Computed values

compound; symmetry; system; theory; remark; result; experiment
NbS2Te2Zr; -; isolated sheet; DFT (LDA); -; work function φ 5.04 eV; -
Ca2Ge4HfMg2Sc; Amm2, orthorhombic; under biaxial strain of -1.6% in the (001) plane; DFT-PBEsol; -; "a 4.030 Å; lattice parameter b 10.09 Å; c-axis lattice parameter 9.869 Å; crystallographic density D_x 5.321 g/cc; avg. NN distance r_NN 2.697 Å; smallest first-neighbour distance of germanium 2.426 Å"; -
Au5Ag6Sb3; P3m1; -; DFT (LDA); doubtful; density of electronic states g(E) within roughly 0.4 eV on either side of the Fermi level 0.336 states/eV per atom; -
HfSSe3Sn; P3m1, trigonal; -; HSE06@PBE; -; computed bandgap 1.20 eV; -
wurtzite copper monochloride; P63mc, hexagonal; under biaxial strain of -0.5% in the (0001) plane; PW91; -; atomic volume 20.3 Å³ per atom; unstrained CuCl (P63mc): volume = 21.25 Å³/atom (diffraction)
PtSe2TaTe2; P2/m, monoclinic; -; rev-vdW-DF2; -; "a 6.355 Å; lattice parameter b 3.697 Å; c-axis lattice parameter 6.619 Å; crystallographic density D_x 8.455 g/cc; avg. NN distance r_NN 2.642 Å; lattice parameter β (conventional cell) 94.68 deg"; -
Al4BiSb3; P-4m2, tetragonal; -; PBE0; -; computed bandgap 2.17 eV; -
tetragonal hafnium(IV) oxide; -; -; BLYP; -; computed bandgap 4.56 eV; HfO2 (phase not stated): band gap = 6.0 eV (gate dielectric)
ordered Hf0.5Zr0.5Si0.5Ge0.5O4; I-4m2, tetragonal; -; HSE06@PBE; -; computed bandgap 6.89 eV; -
CoCuAl6; P-6m2; at 2.5 GPa; RPBE; -; density of electronic states g(E) within roughly 0.2 eV on either side of the Fermi level 0.406 states/eV per atom; -
Cs2YAgF6; Fm-3m; +4.5% biaxial strain in the (110) plane; DFT (r2SCAN); -; "wavenumber of the lowest-lying optical phonon at the Brillouin zone centre (negative if imaginary) 21.83 1/cm; direction-averaged optical dielectric constant 2.352; static refractive index n(0) averaged over directions 1.534"; -
PbMoSe4; P3m1; -; rev-vdW-DF2; -; atomic volume 23.5 Å³ per atom; -
Au7Pd2Sn3; P3m1, trigonal; -; PET-OMat-S (machine-learned potential); -; "second-order elastic constant C11 126.8 GPa; second-order elastic constant C12 101.7 GPa; second-order elastic constant C13 79.98 GPa; second-order elastic constant C33 109.2 GPa; second-order elastic constant C44 4.89 GPa"; -
MoSi2Ti; Pmmm, orthorhombic; -; DFT-PBE; -; atomic volume 14.4 Å³ per atom; -
CuNiPt; P3m1, trigonal; -; EAM (force field); -; K_0 165 GPa; -
Cd2PSbSr; P3m1, trigonal; -; MACE-MPA-0 (machine-learned potential); -; formation energy -0.53 eV atom⁻¹; -
Al2GaN4Sb; Pm, monoclinic; -; MACE-MPA-0 (machine-learned potential); -; wavenumber of the lowest-lying optical phonon at the Brillouin zone centre (negative if imaginary) 78.81 1/cm; -
Li5Se5Ta; C2/m, monoclinic; -; DFT-PBE; -; atomic volume 21.6 Å³ per atom; -
defect chalcopyrite HgGa2Se4; I-4; -; MS2; -; effective mass of electrons 0.14 m_e; -
GeO6Si2; C2, monoclinic; -; RPBE; -; formation energy -2.16 eV atom⁻¹; -
MoNb; Pm-3m, cubic; -; DFT (r2SCAN); -; atomic volume 16.7 Å³ per atom; -
W2Se3Te; -; sheet, +2.25% uniaxial strain in its plane, at right angles to a shortest lattice vector; DFT-PBEsol; -; computed E_g (direct) 1.285 eV; -
ordered Ge0.5Si2.5N4; Pm, monoclinic; biaxially strained by +2% in the (001) plane, cell otherwise fixed; HSE06@PBE; -; computed bandgap 5.18 eV; -
barium metaantimonate; P-31m, trigonal; biaxially strained by +2.4% in the (0001) plane, cell otherwise fixed; CHGNet 0.3.0 (machine-learned potential); -; "strain energy 12.32 meV atom⁻¹; mean in-plane stress σ_∥ (positive = tensile) 4.966 GPa"; -
O6SnSr2Zr; I4/m, tetragonal; -; DFT-PBEsol; -; effective mass of electrons 0.51 m_e; -
alpha-dititanium trioxide; -; under biaxial strain of +3% in the (0001) plane; DFT-PBEsol; doubtful; density of electronic states g(E) within roughly 0.2 eV on either side of the Fermi level 0.319 states/eV per atom; -
B2 W0.5Mo0.5; Pm-3m, cubic; -; DFT-PBEsol; -; atomic volume 15.5 Å³ per atom; -
ordered ZrSe1.5Te0.5; -; isolated sheet, in the unit cell of Mo2Se3Te; DFT-PBE; -; D(E_F) 0.594 states/eV per atom; -
Cd4ZnSe5; I-4m2; +0.8% uniaxial strain along [001]; DFT (r2SCAN); -; computed bandgap 1.09 eV; -
CrWN2; P-6m2; -0.5% biaxial strain in the (0001) plane; DFT-PBEsol; doubtful; mean in-plane stress σ_∥ (positive = tensile) -3.646 GPa; -
ordered In0.5Ga0.5S0.25Se0.75; -; isolated sheet, +0.75% in-plane biaxial strain; PET-OMat-S (machine-learned potential); -; "strain energy 0.829 meV atom⁻¹; average in-plane stress (tensile positive) 0.529 N/m"; -
Al6CoNiRu4; Cmmm, orthorhombic; under biaxial strain of +2% in the (001) plane; DFT (r2SCAN); -; computed bandgap 0.00 eV; -